First-principles data

crystal	symmetry	system	experiment	functional	remark	result
ZrTi2	No. 191	-	-	r²SCAN	-	formation energy 0.03 eV/atom
PrAsO3	No. 11	-	-	r²SCAN	4f moments left out	net magnetic moment 0.00 μB/atom
La2MgRhO6	P21/c	-	-	r²SCAN	-	calculated least direct gap 0.19 eV
Ge2P2Se5	No. 164	-	-	HSE06+D3	-	calculated least direct gap 0.53 eV; calculated band gap with spin-orbit coupling 0.51 eV; density 5.51 g/cm³; energy above competing phases 186 meV/atom
Ti8Sb	R-3	(01-12) surface	-	r²SCAN	-	work function 3.53 eV
Na6Sn2Se7	No. 15	-	volume 28.09 Å³/atom (diffraction)	r²SCAN+rVV10	-	volume 27.4 Å³/atom
Bi3Te2Se	No. 164	-	-	r²SCAN+rVV10	-	shear modulus 19 GPa; Young's modulus 47 GPa
Ca8La8Mn7Fe8GeO48	No. 1	-	-	r²SCAN+U	-	density 5.69 g/cm³; energy above competing phases 6 meV/atom
Sc3Te	No. 63	-	-	PBEsol	-	net magnetic moment 0.00 μB/atom
NaCa7V8O16	C2/m	-	-	HSE06	-	largest atomic moment 2.20 μB; magnetisation 0.16 T; lead of parallel spins over the best other order -118 meV per magnetic atom
TiCrAs	P-62m	(20-21) surface, no spin	-	PBEsol	-	surface energy 2.07 J/m2
Mg5Se4S	No. 71	-	-	r²SCAN	-	electronic permittivity by r2SCAN 5.58